Calculations on IrNi3Ge2Si2 (space group Pm) with DFT-PBEsol yield a V/N of 13.1 Å³ per atom.

With MACE-MPA-0 (machine-learned potential), we obtain for CuZnO2 (space group P3m1) a V/N of 12.1 Å³ per atom.

Calculations on α-SnO (space group P4/nmm) (ε_biax = +1.6% in the (100) plane) with PBE+D3(BJ) yield a V/N of 17.8 Å³ per atom. When unstrained SnO (P4/nmm) is measured, the volume is 17.46 Å³/atom (diffraction).

Calculations on ZrNbO4 (space group P4/mmm) with MACE-MPA-0 (machine-learned potential) yield a V/N of 11.0 Å³ per atom.

Calculations on Al3BN4 (space group P3m1) with DFT-PBE yield a V/N of 9.5 Å³ per atom.

With DFT (LDA), we obtain for Hf3TiAlSi3 (space group Pm) a V/N of 16.3 Å³ per atom.

With DFT-PBE, we obtain for ScLuAl2O6 (space group P-3m1) a V/N of 11.0 Å³ per atom.

With MACE-MPA-0 (machine-learned potential), we obtain for AuCuSn8 (space group C222) (uniaxial strain ∥ [100]: -1%) a V/N of 25.4 Å³ per atom.

Calculations on TiSiCSn (space group P3m1) with PET-OMat-S (machine-learned potential) yield a V/N of 17.9 Å³ per atom.

Calculations on SnMoS4 (space group P-6m2) (ε_biax = +0.75% in the (0001) plane) with PBE+D3(BJ) yield a V/N of 19.7 Å³ per atom.

With DFT-PBE, we obtain for HfTi7Si8 (space group Pm) (-2.4% uniaxial strain along [100]) a V/N of 15.0 Å³ per atom.

With DFT-PBEsol, we obtain for MnHgS2 (space group P3m1) (remark: not the ground state) a V/N of 23.2 Å³ per atom.